DFT results

compound, symmetry, method, formation energy [eV/atom], measured
RbHg3Cd3GeAs3S12, "R3, rhombohedral", r2SCAN, -0.46, -
AgCu2TaSe4, "P-42m, tetragonal", r2SCAN, -0.57, -
As2Se3, "R-3, rhombohedral", r2SCAN+rVV10, -0.05, "As2Se3 (P21/c): formation enthalpy = -86.11 kJ/mol (powder, 298.15 K, fluorine combustion calorimetry)"
Sb3AsO6, P21, r2SCAN+rVV10, -1.40, -
Ca4PtGa12, "Im-3m, cubic", r2SCAN, -0.47, -
NaScIrH6, "F-43m, cubic", r2SCAN, -0.47, -
Ba7PbMn6O20, "Cm, monoclinic", r2SCAN, -2.54, -
SnONH, Pnma, HSE06+D3, -0.81, -
AgScO2, "R-3m, rhombohedral", r2SCAN, -2.39, -
MgZnCl4, P2/m, r2SCAN, -1.75, -
Sn5As6, "R-3m, rhombohedral", r2SCAN, -0.02, -
LiGaB2O5, "Ima2, orthorhombic", r2SCAN, -2.37, -
half-Heusler MgPtSn, -, PBEsol, -0.67, -
NaGaTe2, Pmc21, r2SCAN, -0.68, -
Zn2AsN3, "Cmc21, orthorhombic", r2SCAN+rVV10, -0.15, -
Bi2ZrO4F2, P21/c, HSE06, -2.35, -